First-principles data

ordered AlAs₀.₂₅Sb₀.₇₅ (#156)
functional: DFT (LDA)
CBM effective mass: 0.12 m0

ordered Mg₀.₅Cd₀.₅Se₀.₅S₀.₅ (#1)
functional: DFT (PBEsol)
V/N: 24.6 A^3/atom

Ba₂SrAs₂ (#164)
functional: DFT (PBEsol)
θD from the mean sound velocity: 169.8 K

Be5Hf (P6/mmm)
functional: DFT (r2SCAN)
DOS within ~0.2 eV of EF: 0.232 states/eV per atom
orientationally averaged unscreened plasma frequency: 3.850 eV
in-plane Drude plasma frequency: 3.846 eV
Drude ħω_p (c-axis component): 3.858 eV
orientationally averaged ρλ figure of merit: 17.97 10⁻¹⁶ Ω m²
(ρλ)_ab: 16.56 10⁻¹⁶ Ω m²

Sb₃O₄I (#123)
functional: r2SCANh
calculated Eg (direct): 2.124 eV

thortveitite-type Lu₂Si₂O₇
functional: DFT (PBEsol)
incompressibility: 154 GPa

rock-salt InAs, -2% equibiaxial strain in (001)
functional: hybrid DFT (HSE06)
remark: without LO-TO splitting
highest phonon wavenumber at q = 0 (without LO–TO splitting): 143 cm^-1
measured: unstrained InAs (zinc blende, F-43m): highest zone-centre phonon 217.3 cm⁻¹ (300 K, Raman)

cristobalite-type BAsO₄, +1.2% equibiaxial strain in (110)
functional: G0W0+BSE
binding energy E_bind of the lowest momentum-direct exciton: 1.842 eV
energy of the lowest optically active exciton: 6.575 eV
BSE refractive index at 589 nm: 1.700
measured: unstrained BAsO4 (tetragonal, I-4): refractive index 1.68 (at 589 nm)

MgCN₂ (#166), +2% equibiaxial strain in (0001)
functional: GW (G0W0@PBEsol)
calculated Eg (direct): 6.393 eV

YCuAu₂ (#139), in the YPtAu₂ lattice
functional: hybrid DFT (HSE06)
calculated band gap: 0.00 eV

CoAuSn2 (P-3m1)
functional: DFT (PBEsol)
DOS within ~0.2 eV of EF: 0.562 states/eV per atom
average electron speed at the Fermi level: 6.101 10⁵ m/s
shear modulus (VRH average): 48.04 GPa
Young's modulus E in the Hill approximation: 127.2 GPa
C11: 168.6 GPa
C12: 97.02 GPa

TiMn2Si (Fm-3m)
functional: DFT (PBEsol)
V/N: 11.7 A^3/atom

HfMo₂O₈ (#164)
functional: r2SCAN+rVV10
remark: doubtful: it relaxed to a cell whose proportions differ from the given one's by over 8%
V/N: 15.0 A^3/atom

TaCuZn₂ (#123)
functional: PET-OMAD-S (machine-learned potential)
C44: 104.8 GPa
Poisson's ratio from the Hill-averaged bulk and shear moduli: 0.340
polycrystalline longitudinal elastic wave velocity vl: 4.346 km s⁻¹
polycrystalline transverse sound velocity: 2.138 km s⁻¹
θD from the mean sound velocity: 297.3 K

ordered Zr₀.₇₅Ti₀.₂₅O₂ (#215), -1.6% equibiaxial strain in (001)
functional: SevenNet-l3i5 (machine-learned potential)
V/N: 11.1 A^3/atom

ordered AlSe₀.₅S₀.₅ (#156)
functional: MACE-MPA-0+D3(BJ) (machine-learned potential)
lowest zone-center optical phonon frequency (negative if imaginary): 22.27 cm^-1

NaAg₂ScCl₆ (#148), -2% uniaxial deformation along [11̄00]
functional: DFT (PBEsol)
calculated Eg (direct): 2.875 eV

GaNbO₄ (#82), +2% uniaxial deformation along [110]
functional: hybrid DFT (HSE06)
calculated band gap: 6.54 eV

TaRhPb (#216)
functional: MS2
V/N: 19.9 A^3/atom

HfSnS₄ (#164), +1% equibiaxial strain in (0001)
functional: PET-OMAD-S+D3(BJ) (machine-learned potential)
V/N: 21.0 A^3/atom

Ag₂HgCl₂Br₂ (#5), [001]–[010] shear strain: +3.38%
functional: DFT (PBEsol)
remark: doubtful
one-third of the trace of the high-frequency dielectric tensor: 4.529
static refractive index n(0) averaged over directions: 2.128

Be₄TeO₃ (#215)
functional: DFT (PBEsol)
remark: doubtful: the cell and its end members may not have kept one structure
formation energy referenced to the F4̄3m phases of BeTe and BeO: 727.0 meV atom⁻¹

HfNH (#216)
functional: revPBE0
calculated Eg (direct): 4.049 eV

NbRuIrCo (#47), +1.6% biaxial (001) strain at constant perpendicular cell length
functional: hybrid DFT (HSE06)
calculated band gap: 0.00 eV